According to r²SCAN, alpha-tin monosulfide (biaxially strained by -3% in the (001) plane) (remark: without LO-TO splitting) has a top optical phonon of 300 cm-1.
At the r2SCAN+SOC level, ZnSe [P3m1] shows a volume of 22.7 Å³/atom. As measured, ZnSe (F-43m) has a volume of 22.76 Å³/atom (diffraction).
At the MACE-MPA-0 (machine-learned potential) level, Ti8NbVCo2 [I4/mmm] (biaxially strained by +1% in the (001) plane) shows an energy relative to the unstrained cell of 1.289 meV/atom and a mean in-plane stress, positive in tension of 1.324 GPa.
At the PET-MAD-S 1.6 (machine-learned potential) level, lithium hexafluorotitanate (Li2TiF6) [P-31m] shows a volume of 10.0 Å³/atom. In experiments on Li2TiF6 (P42/mnm), the volume is 10.64 Å³/atom (diffraction).